{"compound": "Zr6CN5", "space_group": "C2/m", "system": "(100) surface, 14.7 Å film", "method": "PBE", "work function φ [eV]": 2.6}
{"compound": "Ni3Ta", "space_group": "#59", "system": "(100) facet, 8.4-Å-thick slab", "method": "PBEsol", "work function φ [eV]": 4.9}
{"compound": "NiGe", "system": "(001) film, about 12 Å thick", "method": "PBEsol", "work function φ [eV]": 4.5}
{"compound": "IrAl", "system": "(110) film, about 11 Å thick, with W for the outermost Al", "method": "rev-vdW-DF2", "work function φ [eV]": 5.2}
{"compound": "TaNb2P3", "space_group": "Cc", "system": "(010) surface, 21.1 Å film", "method": "WC", "work function φ [eV]": 3.9}
{"compound": "InSbTe3", "system": "sheet", "method": "LAK", "remark": "doubtful", "work function φ [eV]": 5.0}
{"compound": "TiSn2Se6", "space_group": "C2/m", "system": "sheet, 1 layer", "method": "PBE+D3(BJ)", "work function φ [eV]": 5.6}
{"compound": "cubic palladium diselenide", "system": "(001) facet, 6.3-Å-thick slab", "method": "PBE", "work function φ [eV]": 5.1, "lab value": "PdSe2 (puckered pentagonal layered, Pbca): work function = 4.88 eV (film, 20 layers, Kelvin probe force microscopy)"}
{"compound": "InVO3", "space_group": "Pnma", "system": "(001) surface, 10.4 Å film", "method": "r2SCAN", "work function φ [eV]": 4.1}
{"compound": "Zr2Ti2NbN5", "space_group": "Immm", "system": "(010) surface, 6.6 Å film", "method": "r2SCAN", "work function φ [eV]": 2.4}
{"compound": "Ti4HfN5", "space_group": "#71", "system": "(001) facet, 15.1-Å-thick slab", "method": "PBEsol", "work function φ [eV]": 3.1}
{"compound": "Ti2FeS4", "space_group": "#12", "system": "(001) facet, 5.0-Å-thick slab", "method": "PBEsol", "remark": "doubtful", "work function φ [eV]": 5.1}